Simulation summary

Task: estimate the PBE result for Pt7NiGe3Si5 (Pm).
Answer: D(E) averaged from about 0.4 eV below to about 0.4 eV above E$_{F}$ 0.279 states/eV per atom

Task: estimate the PBE result for Au$_{4}$Cu$_{3}$PdSn$_{4}$ (C2/m) ([001] axis strained uniaxially by -1.2%).
Answer: D(E) averaged from about 0.4 eV below to about 0.4 eV above E$_{F}$ 0.337 states/eV per atom

Q: What does PBEsol give for Al$_{8}$Co$_{4}$Sc (I4/mmm) (+1.6% biaxial strain in (110), no Poisson relaxation)?
A: The D(E) averaged from about 0.4 eV below to about 0.4 eV above E$_{F}$ is 0.663 states/eV per atom, the E$_{strain}$ is 7.002 meV/atom and the mean in-plane stress (negative in compression) is 5.068 GPa.

Task: estimate the r2SCAN result for N$_{2}$TiVW$_{2}$ (C222$_{1}$) (biaxially strained by -2% in the (001) plane).
Answer: D(E) averaged from about 0.4 eV below to about 0.4 eV above E$_{F}$ 0.391 states/eV per atom, E$_{strain}$ 17.50 meV/atom and mean in-plane stress (negative in compression) -12.27 GPa

Q: What does r2SCAN give for Si$_{2}$TiV (Pmm2) (biaxially strained by +1.2% in the (010) plane)?
A: The D(E) averaged from about 0.4 eV below to about 0.4 eV above E$_{F}$ is 0.635 states/eV per atom, the E$_{strain}$ is 1.767 meV/atom and the mean in-plane stress (negative in compression) is 1.958 GPa.

Task: estimate the LDA result for Zn3Al2Ge3N8 (Cmm2) (+1.5% biaxial strain in the (001) plane).
Answer: D(E) averaged from about 0.4 eV below to about 0.4 eV above E$_{F}$ 0.022 states/eV per atom

Q: What does PBE+D3(BJ) give for S$_{4}$TaW (P-3m1)?
A: The D(E) averaged from about 0.4 eV below to about 0.4 eV above E$_{F}$ is 0.315 states/eV per atom.

Task: estimate the PBE result for Fe$_{3}$Mn (C2/m) (+4.5% axial strain along [001] at fixed cross-section).
Answer: D(E) averaged from about 0.4 eV below to about 0.4 eV above E$_{F}$ 1.220 states/eV per atom, highest spin moment of any atom 2.073 Bohr magnetons and tension-positive uniaxial stress 17.71 GPa

Q: What does revTPSS give for TiV3Co4Si4 (Pm)?
A: The D(E) averaged from about 0.4 eV below to about 0.4 eV above E$_{F}$ is 0.713 states/eV per atom.

Q: What does LDA give for CoPW$_{4}$ (P4/mcc)?
A: The D(E) averaged from about 0.4 eV below to about 0.4 eV above E$_{F}$ is 0.518 states/eV per atom.

Q: What does PBE give for ordered Co$_{2}$Si$_{0.25}$Ge$_{0.75}$ (Imm2) (16 GPa)?
A: The D(E) averaged from about 0.4 eV below to about 0.4 eV above E$_{F}$ is 1.004 states/eV per atom.

Task: estimate the RPBE result for C$_{5}$Ge$_{2}$Si$_{5}$ (Cm) (remark: doubtful).
Answer: D(E) averaged from about 0.4 eV below to about 0.4 eV above E$_{F}$ 0.122 states/eV per atom

Q: What does LDA give for NbO$_{4}$Zr (P2$_{1}$) (remark: doubtful)?
A: The D(E) averaged from about 0.4 eV below to about 0.4 eV above E$_{F}$ is 0.401 states/eV per atom.

Task: estimate the PBEsol result for HfN$_{6}$Ti$_{2}$Zr$_{3}$ (Cm).
Answer: D(E) averaged from about 0.4 eV below to about 0.4 eV above E$_{F}$ 0.375 states/eV per atom, Hill-averaged shear modulus G$_{H}$ 168.7 GPa and polycrystalline Young's modulus (Hill) 418.9 GPa

Task: estimate the PBE result for Co$_{7}$Fe$_{8}$Ni (P4/mmm) (remark: doubtful).
Answer: D(E) averaged from about 0.4 eV below to about 0.4 eV above E$_{F}$ 0.806 states/eV per atom and DOS spin polarization near E$_{F}$ -60.54 %

Task: estimate the PBEsol result for CrO$_{2}$Pd (C2/m).
Answer: D(E) averaged from about 0.4 eV below to about 0.4 eV above E$_{F}$ 0.323 states/eV per atom and highest spin moment of any atom 2.533 Bohr magnetons
Measurements on CrO2Pd (delafossite, R-3m) find an ordered moment of 2.2 μB (single crystal, for Cr, 2 K, single-crystal neutron diffraction).

Q: What does PBEsol give for C$_{2}$Mo$_{3}$V (Pc) (biaxially strained by +2% in the (001) plane)?
A: The D(E) averaged from about 0.4 eV below to about 0.4 eV above E$_{F}$ is 0.593 states/eV per atom, the E$_{strain}$ is 14.69 meV/atom and the mean in-plane stress (negative in compression) is 9.912 GPa.

Task: estimate the SCAN result for ordered Hf$_{0.375}$Zr$_{0.625}$Si (Pm).
Answer: D(E) averaged from about 0.4 eV below to about 0.4 eV above E$_{F}$ 0.277 states/eV per atom

Task: estimate the r2SCAN result for ordered Ta$_{0.5}$Nb$_{0.5}$Ru (P4mm) (remark: doubtful: the average over energy may be far from the value at the Fermi level itself, and can even change the other way).
Answer: D(E) averaged from about 0.4 eV below to about 0.4 eV above E$_{F}$ 0.760 states/eV per atom

Q: What does AM05 give for WSiO4 (Pnc2)?
A: The D(E) averaged from about 0.4 eV below to about 0.4 eV above E$_{F}$ is 0.337 states/eV per atom.

Task: estimate the PBE result for ordered Hf$_{0.5}$Ti$_{0.5}$O (P-6).
Answer: D(E) averaged from about 0.4 eV below to about 0.4 eV above E$_{F}$ 0.168 states/eV per atom

Task: estimate the revPBE result for HfZrMo2N4 (Pmm2) (Pmm2 order with 46% unlike pairs).
Answer: D(E) averaged from about 0.4 eV below to about 0.4 eV above E$_{F}$ 0.529 states/eV per atom

Task: estimate the LAK result for PtBiSb (R3) (-1.5% biaxial strain in the (0001) plane).
Answer: D(E) averaged from about 0.4 eV below to about 0.4 eV above E$_{F}$ 0.205 states/eV per atom

Q: What does PBE give for AlC$_{4}$Nb$_{6}$Si (P-6m2)?
A: The D(E) averaged from about 0.4 eV below to about 0.4 eV above E$_{F}$ is 0.372 states/eV per atom.

Q: What does LDA give for N$_{2}$TaW (P3m1)?
A: The D(E) averaged from about 0.4 eV below to about 0.4 eV above E$_{F}$ is 0.377 states/eV per atom.

Task: estimate the GFN1-xTB (tight binding) result for B$_{7}$N$_{8}$Sb (Cmm2).
Answer: D(E) averaged from about 0.4 eV below to about 0.4 eV above E$_{F}$ 0.194 states/eV per atom

Task: estimate the PBEsol+D3(BJ) result for Cu$_{2}$SnS$_{3}$ (dicopper tin trisulfide) (Cm) (Cm atomic arrangement).
Answer: D(E) averaged from about 0.4 eV below to about 0.4 eV above E$_{F}$ 0.352 states/eV per atom

Q: What does PBE give for trigonal ordered ZrS0.5Se0.5Te (P3m1)?
A: The D(E) averaged from about 0.4 eV below to about 0.4 eV above E$_{F}$ is 0.268 states/eV per atom.

Task: estimate the PBE+D3(BJ) result for Se$_{4}$VW (P-3m1) (in the WMoSe$_{4}$ lattice).
Answer: D(E) averaged from about 0.4 eV below to about 0.4 eV above E$_{F}$ 0.278 states/eV per atom, DOS spin polarization near E$_{F}$ -17.90 % and highest spin moment of any atom 0.860 Bohr magnetons

Task: estimate the revPBE result for hexagonal pentatantalum trisilicide (P6$_{3}$/mcm).
Answer: D(E) averaged from about 0.4 eV below to about 0.4 eV above E$_{F}$ 0.626 states/eV per atom

Task: estimate the PBE+D3(BJ) result for hexagonal Ti3ReS8 (titanium rhenium sulfide) (No. 187) (remark: doubtful).
Answer: D(E) averaged from about 0.4 eV below to about 0.4 eV above E$_{F}$ 0.413 states/eV per atom and DOS spin polarization near E$_{F}$ 3.05 %

Task: estimate the LDA result for ScB12 (Fm-3m).
Answer: D(E) averaged from about 0.4 eV below to about 0.4 eV above E$_{F}$ 0.080 states/eV per atom